Calculated properties

formula, symmetry, method, mean atomic volume [Å^3/atom], expt.
Na2TcI6, #148, r2SCAN+rVV10, 35.8, -
Fe7Ti9O24, P1, r2SCAN+U+rVV10, 10.5, -
NiO(OH), #36, r2SCAN, 8.2, -
NaB2F7, #7, r2SCAN, 13.9, -
TaNbS, P4/nmm, r2SCAN+rVV10, 17.0, -
NaFeF3, #148, PBE, 13.6, "NaFeF3 (Cmcm): volume 11.95 Å³/atom (300 K, diffraction)"
D03 PrMg3, -, r2SCAN, 25.6, volume 25.48 Å³/atom (diffraction)
CdI2-type GeI2, P-3m1, rev-vdW-DF2, 35.7, GeI2 (P-6m2): volume 32.94 Å³/atom (diffraction)
TiO2, P-62m, PBE, 8.5, TiO2 (P42/mnm): volume 10.40 Å³/atom (diffraction)
Eu(OCN)2, #43, r2SCAN, 14.3, -
AgMn2FeSe4, #82, r2SCAN, 24.4, -
Na2SiSe3, #40, r2SCAN, 26.0, -
Rb2NbOCl5, #107, r2SCANh, 27.8, -
Sr5CaAl2O8F2, Fmm2, r2SCAN, 13.8, -
NdRhAl4Si2, #123, PBE, 18.1, -
BaSrFe2O6, #123, r2SCAN, 11.7, -